Calculated properties

We ran hybrid DFT (HSE06) on tetragonal BaCl2F2Pb (P4mm) and found that its V/N is 22 Å³/atom.

When monoclinic S5Sc6Si (C2/m) is calculated with DFT (r2SCAN), the V/N is 18 Å³/atom.

When orthorhombic AsBiS3 (Pnma) is calculated with r2SCAN+rVV10, the V/N is 25 Å³/atom.

We ran DFT (r2SCAN) on rhombohedral AlRh4Si3 (R3) and found that its V/N is 13 Å³/atom.

We ran r2SCAN+rVV10 on magnesium oxide (MgO) and found that its V/N is 9 Å³/atom. In experiments on it, the volume is 9.34 Å³/atom (diffraction).

When CdZnPb2Sb4 (I-4) is calculated with r2SCAN+rVV10, the V/N is 34 Å³/atom.

We ran DFT (r2SCAN) on tetragonal Ca2P3Pd2Pt2 (I-4m2) and found that its V/N is 18 Å³/atom.

When rhombohedral AlB2LuO6 (R-3) is calculated with hybrid DFT (HSE06), the V/N is 10 Å³/atom.

When Ca20Ge9Si3O44 (P1) is calculated with hybrid DFT (HSE06), the V/N is 14 Å³/atom.

We ran r2SCAN+rVV10 on cubic Cu3Ti (Pm-3m) and found that its V/N is 13 Å³/atom.

We ran r2SCAN+rVV10 on orthorhombic CdMg2Se2Te (Cmc2_1) and found that its V/N is 29 Å³/atom.

When rhombohedral InNd2Te (R-3m) is calculated with r2SCAN+rVV10, the V/N is 32 Å³/atom.

When hexagonal Dy5Tl4 (P6_3/mcm) is calculated with DFT (r2SCAN), the V/N is 28 Å³/atom.

We ran DFT (r2SCAN) on LiMg6In8RuF40 (P-1) and found that its V/N is 13 Å³/atom.

We ran DFT (r2SCAN) on Ba3GaN3 (P63/m) and found that its V/N is 23 Å³/atom.

When monoclinic GaSe2Te3Y6 (C2/m) is calculated with r2SCAN+rVV10, the V/N is 27 Å³/atom.

We ran OFR2 on Ni3Ga (Pm-3m) and found that its V/N is 11 Å³/atom.

We ran DFT (r2SCAN) on monoclinic CCo2Ge2La2 (C2/m) and found that its V/N is 18 Å³/atom.

We ran r2SCAN+rVV10 on hexagonal S2ScTl (P6_3/mmc) and found that its V/N is 23 Å³/atom.

When rhombohedral AsCs2Li2 (R-3m) is calculated with r2SCAN+rVV10, the V/N is 39 Å³/atom.

We ran r2SCAN+U on triclinic Lu7O32SrW8 (P1) and found that its V/N is 12 Å³/atom.

We ran hybrid DFT (HSE06) on orthorhombic Lu2O5Ti (Cmcm) and found that its V/N is 14 Å³/atom.

We ran hybrid DFT (HSE06) on orthorhombic O12S3Tm2 (Pbcn) and found that its V/N is 16 Å³/atom.

We ran r2SCAN+rVV10 on orthorhombic CoGa4Sm (Cmcm) and found that its V/N is 17 Å³/atom. Experimentally, it has a volume of 17.32 Å³/atom (293 K, diffraction).

When tetragonal Ag16CdSe32Si8Zn7 (I-4) is calculated with r2SCANh, the V/N is 24 Å³/atom.

We ran r2SCAN+rVV10 on Cr3Si-type PtTi3 and found that its V/N is 16 Å³/atom. Measurements on it find a volume of 15.91 Å³/atom (diffraction).

When CsKS (P4/nmm) is calculated with r2SCAN+rVV10, the V/N is 35 Å³/atom.

We ran r2SCAN+rVV10 on tetradymite-type Bi2Te2Se (R-3m) and found that its V/N is 33 Å³/atom.

We ran DFT (r2SCAN) on triclinic Ag7Cd4Ge4InS16 (P1) and found that its V/N is 23 Å³/atom.

We ran r2SCAN+rVV10 on hexagonal Cu3LuPt2 (P6/mmm) and found that its V/N is 15 Å³/atom.

We ran DFT (r2SCAN) on rhombohedral FLuS (R-3m) and found that its V/N is 18 Å³/atom. As measured, it has a volume of 18.72 Å³/atom (diffraction).

When monoclinic CrCu47Sn16 (Cm) is calculated with DFT (r2SCAN), the V/N is 14 Å³/atom.